Mn₂FeSi (F4̄3m) | GGA-PBEsol (remark: not the ground state; doubtful) | volume 11 Å³ per atom
GaSeCl (P2₁/m) | r²SCAN+D3(BJ) | volume 26 Å³ per atom
Te4As3PI4 (P3m1), +1.6% uniaxial strain along [1-100] | r²SCAN+D3(BJ) | volume 32 Å³ per atom
Sr₂Ca₄TeSe₅ (C2) | vdW-DF-C09 | volume 28 Å³ per atom
MgNi₃Sc₄ (Im3̄m) | GGA-PBEsol | volume 17 Å³ per atom
NaIr₂ (Fd3̄m) | HISS | volume 17 Å³ per atom
alpha-SnO (P4/nmm), -2% uniaxial strain along [110] | HSE06+D3(BJ) | volume 16 Å³ per atom [expt.: unstrained SnO (P4/nmm): volume 17.48 Å³/atom (diffraction)]
ZrSi₂ (Cmcm) | GGA-PBEsol | volume 16 Å³ per atom [expt.: volume 16.79 Å³/atom (diffraction)]